DFT results

CuZnSSe [P3m1], (11-20) surface, 7.6 Å film | DFT-PBEsol | calculated band gap E_g: 0.00 eV
Zn2CuNi (110) surface [Pmmm, #47], 8.4-Å-thick slab | LDA (VWN) | calculated band gap E_g: 0.00 eV
α-cristobalite silicon(IV) oxide (001) surface, 8.6-Å-thick slab | HSEsol | calculated band gap E_g: 5.49 eV; vs lab value: bulk SiO2 (phase not stated): band gap = 8.95 eV
GeHfSiO6 [P2, #3] | PBE0 | calculated band gap E_g: 6.83 eV
magnesium ditantalate (MgTa2O6) [P42/mnm, #136], (001) facet, 13.8-Å-thick slab | DFT-PBE | calculated band gap E_g: 2.67 eV; vs lab value: MgTa2O6 (P42/mnm): optical gap = 4.28 eV (at an unstated temperature, from the absorption edge in transmission, on a single crystal)
SrZrO3 [Pnma] | HSE06@PBE | calculated band gap E_g: 5.65 eV
ordered In0.5Al1.5O3 [Cm, #8] | HSE06@PBE | calculated band gap E_g: 4.81 eV
dicobalt boride (Co2B) [I4/mcm, #140], (101) facet, 7.9-Å-thick slab | DFT-PBEsol | calculated band gap E_g: 0.00 eV; vs lab value: bulk Co2B (I4/mcm): band gap = 0 eV (a metal, no gap)